DFT results

GaB3N2P2 (Amm2, orthorhombic) by PET-MAD-S 1.6 (machine-learned potential) (remark: without LO-TO splitting) → ω_max(Γ) 899 cm⁻¹
LuLaO3 (P3m1, trigonal), (0001)-plane biaxial strain: -1.6% by DFT-PBE (remark: without LO-TO splitting) → ω_max(Γ) 509 cm⁻¹
HfZr6RuN8 (P2/m) by PET-OMat-S (machine-learned potential) (remark: without LO-TO splitting) → ω_max(Γ) 554 cm⁻¹
Al2CoRu (Fm-3m, cubic) by DFT-PBE (remark: without LO-TO splitting) → ω_max(Γ) 343 cm⁻¹
HfSrO3 (R3m, rhombohedral), at p = 20 GPa by SevenNet-l3i5 (machine-learned potential) (remark: without LO-TO splitting) → ω_max(Γ) 701 cm⁻¹
NbLaO4 (P-4m2, tetragonal) by DFT-r2SCAN (remark: without LO-TO splitting) → ω_max(Γ) 642 cm⁻¹; vs measured: NbLaO4 (C2/c): highest zone-centre phonon = 803 cm⁻¹ (at room temperature, by Raman spectroscopy, on a polycrystal)
W2CO (P-6m2, hexagonal) by SevenNet-0 (machine-learned potential) (remark: without LO-TO splitting) → ω_max(Γ) 728 cm⁻¹
CuRh4Ta2Ti3 (P4mm, tetragonal) by MACE-MPA-0 (machine-learned potential) (remark: without LO-TO splitting) → ω_max(Γ) 268 cm⁻¹
AuAgZn6 (R-3m) by PET-OMAD-S (machine-learned potential) (remark: without LO-TO splitting) → ω_max(Γ) 176 cm⁻¹
B6Sb (R-3m, rhombohedral) by DFT-PBEsol (remark: without LO-TO splitting) → ω_max(Γ) 981 cm⁻¹
SnGeSe2, atomically thin sheet, uniaxial strain of +2% parallel to the shortest primitive vector by DFT-PBE (remark: without LO-TO splitting) → ω_max(Γ) 220 cm⁻¹
SiSn (P-3m1, trigonal) by PET-MAD-S 1.6 (machine-learned potential) (remark: without LO-TO splitting) → ω_max(Γ) 410 cm⁻¹
LaH2F (P6/mmm, hexagonal), uniaxial strain ε = -0.8% along [11-20] by DFT-PBEsol (remark: without LO-TO splitting) → ω_max(Γ) 1140 cm⁻¹
HgSrPI (Pmm2, orthorhombic) by r2SCAN+D3(BJ)-ATM (remark: without LO-TO splitting) → ω_max(Γ) 336 cm⁻¹
BCT-ZnO, at p = 4.5 GPa by DFT (LDA) (remark: without LO-TO splitting) → ω_max(Γ) 633 cm⁻¹; vs measured: ZnO (P63mc): highest zone-centre phonon = 552 cm⁻¹ (the silent B1 mode, at 10 K, by inelastic neutron scattering, on a single crystal)
CuKI3 (P6_3/mmc, hexagonal) by DFT-PBE (remark: without LO-TO splitting) → ω_max(Γ) 141 cm⁻¹
In2Sc3N5 (R-3m, rhombohedral) by PET-OMAD-S+D3(BJ) (machine-learned potential) (remark: without LO-TO splitting) → ω_max(Γ) 648 cm⁻¹
NbTi2ZrSi8 (Pm, monoclinic) by PET-OMAD-S (machine-learned potential) (remark: without LO-TO splitting) → ω_max(Γ) 451 cm⁻¹
HgZnTe2 (R3m), +3% biaxial strain in the (0001) plane by DFT-PBEsol (remark: without LO-TO splitting) → ω_max(Γ) 173 cm⁻¹
Ru2CrLi (Fm-3m, cubic) by DFT-PBE (remark: without LO-TO splitting) → ω_max(Γ) 501 cm⁻¹
Hg2SSe (P3m1, trigonal) by PET-OMat-S (machine-learned potential) (remark: without LO-TO splitting) → ω_max(Γ) 223 cm⁻¹
wurtzite BP by GFN1-xTB (tight binding) (remark: without LO-TO splitting) → ω_max(Γ) 789 cm⁻¹; vs measured: BP (zinc blende, F-43m): highest zone-centre phonon = 794 cm⁻¹ (300 K, Raman scattering)
BaZrO3 (I4/mcm), -1.5% uniaxial strain along [001] by DFT-PBEsol (remark: without LO-TO splitting) → ω_max(Γ) 808 cm⁻¹; vs measured: unstrained BaZrO3 (cubic perovskite, Pm-3m): highest zone-centre phonon = 516 cm⁻¹ (single crystal, infrared reflectivity with Kramers-Kronig analysis)
Cr2HF (P-4m2, tetragonal) by MACE-MPA-0 (machine-learned potential) (remark: not the ground state; doubtful: it relaxed to a cell whose proportions differ from the given one's by over 8%; without LO-TO splitting) → ω_max(Γ) 778 cm⁻¹